Calculated properties

- Er2O11Te4 (C2/c): HSE06 (remark: 4f levels left out) calculated E_g^dir 4.71 eV, calculated energy gap including spin-orbit interaction 4.59 eV, calculated smallest direct gap including spin–orbit coupling (SOC) 4.68 eV
- nickel metaphosphate (NiP2O6) (C2/c): HSE06 calculated E_g^dir 5.95 eV
- InNa3O6Sc2 (C2/m): HSE06 calculated E_g^dir 5.37 eV, calculated energy gap including spin-orbit interaction 5.24 eV
- KSrAsO4·8H2O (I4_1md): HSE06 calculated E_g^dir 6.34 eV, calculated energy gap including spin-orbit interaction 6.34 eV
- Nb3O24P6V (P1): HSE06 calculated E_g^dir 2.70 eV
- atacamite copper oxychloride: HSE06 calculated E_g^dir 3.79 eV
- B2PbS4 (Cccm): HSE06 calculated E_g^dir 2.94 eV, calculated energy gap including spin-orbit interaction 2.37 eV, calculated smallest direct gap including spin–orbit coupling (SOC) 2.52 eV
- LaO6PuRb2 (Fm-3m): HSE06 calculated E_g^dir 3.27 eV
- K3AmF7 (Cm): HSE06 calculated E_g^dir 3.56 eV
- Sr3AsN (C2/m): HSE06 calculated E_g^dir 0.94 eV, calculated energy gap including spin-orbit interaction 0.94 eV
- orthorhombic CuGeO3 (Pmma): r2SCAN+rVV10 calculated E_g^dir 1.96 eV [observed: CuGeO3 (dehydrated dioptase type, R-3): band gap 3.47 eV (powder, 300 K, UV-VIS reflectance)]
- Ce3O7Ti (Cmcm): HSE06 calculated E_g^dir 0.40 eV
- I6PbSr2 (C2/m): HSE06 calculated E_g^dir 3.74 eV, calculated energy gap including spin-orbit interaction 2.95 eV, calculated smallest direct gap including spin–orbit coupling (SOC) 3.03 eV
- Sr2PtHfO6 (C2/m): HSE06 calculated E_g^dir 3.57 eV, calculated energy gap including spin-orbit interaction 3.44 eV, calculated smallest direct gap including spin–orbit coupling (SOC) 3.51 eV
- C13H12Cl2N4OPb (P-1): HSE06 calculated E_g^dir 3.16 eV, calculated energy gap including spin-orbit interaction 3.14 eV, calculated smallest direct gap including spin–orbit coupling (SOC) 3.14 eV
- GeNa2P2Sn (P3m1): HSE06 calculated E_g^dir 1.57 eV, calculated energy gap including spin-orbit interaction 1.02 eV, calculated smallest direct gap including spin–orbit coupling (SOC) 1.56 eV
- Ag2F8Ni3 (C2/m): r2SCAN+U calculated E_g^dir 2.65 eV
- Ag2Cl4CsLi (I-42m): r2SCAN+rVV10 calculated E_g^dir 2.75 eV
- Ca2K3O6Ta (C2/m): HSE06 calculated E_g^dir 5.70 eV, calculated energy gap including spin-orbit interaction 5.66 eV, calculated smallest direct gap including spin–orbit coupling (SOC) 5.69 eV
- RbKPuO4 (Cmcm): r²SCAN calculated E_g^dir 0.93 eV, calculated energy gap including spin-orbit interaction 0.58 eV
- Ba2NSbZn (P2_1/m): r2SCAN+rVV10 calculated E_g^dir 0.78 eV, calculated energy gap including spin-orbit interaction 0.59 eV
- NaMnCl4 (C2/c): HSE06 calculated E_g^dir 2.58 eV
- Co3MgNa2O8 (C2/m): HSE06 calculated E_g^dir 2.89 eV
- C15H18O3 (C2): HSE06 calculated E_g^dir 3.09 eV, calculated energy gap including spin-orbit interaction 3.06 eV